Benchmark for CdC5N4H5Cl3 (P21/c)

Volume
- lab: 13.74 Å³/atom (298 K, diffraction)
- calculated, r2SCAN+rVV10: 13.22 Å³/atom